Simulation summary

compound  symmetry  case  functional  computed band gap [eV]  experiment
Mo2Se3Te  P3m1  -2.25% biaxial strain in the (0001) plane  HSE06@PBE  1.1  Mo2Se3Te (alloy, P63/mmc): optical gap 1.42 eV (1 layer, photoluminescence peak)
Ti$_{4}$CN$_{3}$  C2/m, monoclinic  +2.25% biaxial strain parallel to (001)  r²SCAN  0.0  -
cubic K$_{2}$PtBr$_{6}$  -  pressure: 2 GPa  HSE06  1.9  -
HfGeO$_{4}$  Cmmm, orthorhombic  -  GW (G₀W₀@PBE)  3.1  -
Pt$_{2}$GeSi  P2$_{1}$/m, monoclinic  +3% biaxial strain parallel to (010)  AM05  0.0  -
Ba2BiTaO6  R-3  -2% biaxial strain in the (0001) plane  PBE  2.5  Ba2BiTaO6 (R-3): band gap 3.2 eV (film, 40 nm, optical absorption)
alpha-cristobalite GeO$_{2}$  -  -  HSEsol  5.1  GeO2 (rutile, P42/mnm): optical gap 5.35 eV (direct-allowed transition)
ZnSiN$_{2}$  R3m, rhombohedral  pressure: 3 GPa  HSE06@PBE  2.3  -